A15 Nb3Ge was studied in GGA-PBEsol, where its longitudinal wave velocity vl equals 5.61 km s⁻¹, its shear wave velocity equals 2.75 km s⁻¹ and its Debye temperature (ΘD) equals 360 K. In the lab, Nb3Ge (Pm-3n) shows a longitudinal speed of sound of 5.78 km/s (300 K), a transverse speed of sound of 2.9 km/s (300 K) and a Debye temperature of 302 K. Within BEEF-vdW, YB6 (space group Pm-3m, no. 221) is found to have a longitudinal wave velocity vl of 8.57 km s⁻¹, a shear wave velocity of 4.50 km s⁻¹ and a Debye temperature (ΘD) of 626 K. Experimentally, it has a Debye temperature of 706 K (CaB6-type cubic, single crystal, calorimetric, low-temperature specific heat). SrAuSi3 (space group I4mm, no. 107) was studied in AM05, where its longitudinal wave velocity vl equals 4.87 km s⁻¹, its shear wave velocity equals 2.65 km s⁻¹ and its Debye temperature (ΘD) equals 329 K. Experiment gives it a Debye temperature of 410 K (BaNiSn3 type, polycrystal, calorimetric, specific heat). Within vdW-DF3-opt2, cubic PbF2 is found to have a longitudinal wave velocity vl of 3.66 km s⁻¹, a shear wave velocity of 1.72 km s⁻¹ and a Debye temperature (ΘD) of 222 K. Experimentally, PbF2 (Fm-3m) has a longitudinal speed of sound of 3.407 km/s (fluorite, 298 K, Hill average of single-crystal elastic constants, resonance), a transverse speed of sound of 1.72 km/s (fluorite, polycrystal) and a Debye temperature of 218 K (β). Within rVV10, Pt is found to have a longitudinal wave velocity vl of 3.80 km s⁻¹, a shear wave velocity of 1.51 km s⁻¹ and a Debye temperature (ΘD) of 201 K. In experiments on Pt (Fm-3m), the longitudinal speed of sound is 4.15 km/s, the transverse speed of sound is 1.67 km/s (polycrystal, 293 K) and the Debye temperature is 225 K. rutile-type NiF2 was studied in r2SCAN+rVV10, where its longitudinal wave velocity vl equals 5.95 km s⁻¹, its shear wave velocity equals 2.61 km s⁻¹ and its Debye temperature (ΘD) equals 375 K. Measurements on it find a longitudinal speed of sound of 6.147 km/s (rutile, 300 K, isotropic Hill average from single-crystal elastic constants, ultrasonic pulse), a transverse speed of sound of 3.088 km/s (rutile, 300 K, isotropic Hill average from single-crystal elastic constants, ultrasonic pulse) and a Debye temperature of 459 K (single crystal, from elastic constants). Within BLYP, AlAs is found to have a longitudinal wave velocity vl of 5.75 km s⁻¹, a shear wave velocity of 3.45 km s⁻¹ and a Debye temperature (ΘD) of 390 K. Measurements on it find a longitudinal speed of sound of 5.7 km/s (approximate, derived from GaAs/AlAs superlattice line frequencies with elastic model, along growth axis, Raman folded acoustic phonons) and a Debye temperature of 417 K (sphalerite). Within r2SCAN+D3, α-Ta is found to have a longitudinal wave velocity vl of 4.22 km s⁻¹, a shear wave velocity of 2.03 km s⁻¹ and a Debye temperature (ΘD) of 259 K. Experimentally, it has a longitudinal speed of sound of 4.1 km/s (polycrystal, 293 K), a transverse speed of sound of 2.039 km/s (300 K, Hill average of single-crystal elastic constants) and a Debye temperature of 228 K (resistivity). NaV2O4 (space group C2/c, no. 15) was studied in vdW-DF3-opt2, where its longitudinal wave velocity vl equals 6.04 km s⁻¹, its shear wave velocity equals 3.34 km s⁻¹ and its Debye temperature (ΘD) equals 447 K. GdAgGe (space group P-62m, no. 189) was studied in r2SCAN+rVV10, where its longitudinal wave velocity vl equals 4.29 km s⁻¹, its shear wave velocity equals 2.47 km s⁻¹ and its Debye temperature (ΘD) equals 296 K. W was studied in BEEF-vdW, where its longitudinal wave velocity vl equals 5.19 km s⁻¹, its shear wave velocity equals 2.85 km s⁻¹ and its Debye temperature (ΘD) equals 374 K. Experiment gives it a longitudinal speed of sound of 5.22 km/s (ultrasonic), a transverse speed of sound of 2879 m/s (bcc, polycrystal) and a Debye temperature of 400 K (calorimetric, low-temperature limit). fluorite CdF2 was studied in RPBE, where its longitudinal wave velocity vl equals 4.30 km s⁻¹, its shear wave velocity equals 1.90 km s⁻¹ and its Debye temperature (ΘD) equals 247 K. Experiment gives CdF2 (Fm-3m) a longitudinal speed of sound of 4.838 km/s (fluorite, 295 K, Hill average of single-crystal constants, ultrasonic pulse), a transverse speed of sound of 2.274 km/s (fluorite, 295 K, Hill average of single-crystal constants, ultrasonic pulse) and a Debye temperature of 317 K (CaF2 type, 298 K, diffraction, X-ray Debye-Waller factors). Within AM05, Heusler Ni2NbSn is found to have a longitudinal wave velocity vl of 5.10 km s⁻¹, a shear wave velocity of 2.10 km s⁻¹ and a Debye temperature (ΘD) of 279 K. Measurements on it find a Debye temperature of 206 K (calorimetric, low-temperature specific heat). scheelite-type SrMoO4 was studied in rVV10, where its longitudinal wave velocity vl equals 5.12 km s⁻¹, its shear wave velocity equals 2.76 km s⁻¹ and its Debye temperature (ΘD) equals 370 K. Experimentally, it has a longitudinal speed of sound of 5.079 km/s (Hill average from single-crystal elastic constants, ultrasonic pulse), a transverse speed of sound of 2.712 km/s (Hill average from single-crystal elastic constants, ultrasonic pulse) and a Debye temperature of 373 K (calorimetric, relaxation calorimetry). V (space group Im-3m, no. 229) was studied in r2SCAN+D3, where its longitudinal wave velocity vl equals 6.09 km s⁻¹, its shear wave velocity equals 2.16 km s⁻¹ and its Debye temperature (ΘD) equals 297 K. When it is measured, the longitudinal speed of sound is 6 km/s (polycrystal, 293 K), the transverse speed of sound is 2.8 km/s and the Debye temperature is 383 K (A2). Within revPBE+D3, chalcopyrite CdGeAs2 is found to have a longitudinal wave velocity vl of 4.16 km s⁻¹, a shear wave velocity of 2.19 km s⁻¹ and a Debye temperature (ΘD) of 247 K. When CdGeAs2 (I-42d) is measured, the longitudinal speed of sound is 3.78 km/s and the Debye temperature is 240.9 K (chalcopyrite, calorimetric, extrapolated to 0 K). α-CsCl (space group Pm-3m) was studied in PBE+D3, where its longitudinal wave velocity vl equals 2.75 km s⁻¹, its shear wave velocity equals 1.57 km s⁻¹ and its Debye temperature (ΘD) equals 157 K. In the lab, CsCl (Pm-3m) shows a longitudinal speed of sound of 2.809 km/s (CsCl type, 298 K, Hill average from single-crystal constants, ultrasonic pulse), a transverse speed of sound of 1.576 km/s (CsCl type, 293 K, Hill average from single-crystal constants, ultrasonic pulse) and a Debye temperature of 159 K (CsCl structure, 298 K, from elastic constants, from room-temperature elastic constants). Within r2SCAN+D4, CoSb2O6 (space group P42/mnm) is found to have a longitudinal wave velocity vl of 7.15 km s⁻¹, a shear wave velocity of 3.87 km s⁻¹ and a Debye temperature (ΘD) of 563 K. Within r2SCAN+D4, half-Heusler MnNiSb (space group F-43m) is found to have a longitudinal wave velocity vl of 4.96 km s⁻¹, a shear wave velocity of 2.73 km s⁻¹ and a Debye temperature (ΘD) of 353 K. Experimentally, it has a Debye temperature of 312 K (bulk value, inelastic neutron scattering). α-GaTe was studied in GGA-PBE, where its longitudinal wave velocity vl equals 1.92 km s⁻¹, its shear wave velocity equals 1.14 km s⁻¹ and its Debye temperature (ΘD) equals 76.0 K. As measured, GaTe (C2/m) has a Debye temperature of 158 K (monoclinic). LuNiSi3 (space group Cmmm, no. 65) was studied in LAK, where its longitudinal wave velocity vl equals 6.19 km s⁻¹, its shear wave velocity equals 3.73 km s⁻¹ and its Debye temperature (ΘD) equals 487 K. layered LiVO2 (space group R-3m) was studied in r2SCAN+rVV10, where its longitudinal wave velocity vl equals 7.69 km s⁻¹, its shear wave velocity equals 4.55 km s⁻¹ and its Debye temperature (ΘD) equals 724 K. Within revTPSS, H-phase Ti2AlN is found to have a longitudinal wave velocity vl of 8.75 km s⁻¹, a shear wave velocity of 5.38 km s⁻¹ and a Debye temperature (ΘD) of 751 K. In experiments on Ti2AlN (P63/mmc), the longitudinal speed of sound is 8.7 km/s (211 MAX phase), the transverse speed of sound is 5.1 km/s (polycrystal, ultrasonic pulse echo) and the Debye temperature is 730 K (polycrystal, from elastic constants, ultrasonic pulse echo). Within optB88-vdW, Heusler Pd2HfAl (space group Fm-3m) is found to have a longitudinal wave velocity vl of 4.12 km s⁻¹, a shear wave velocity of 1.20 km s⁻¹ and a Debye temperature (ΘD) of 160 K. Experiment gives it a Debye temperature of 182 K (polycrystal, calorimetric, T³ term of the low-temperature heat capacity).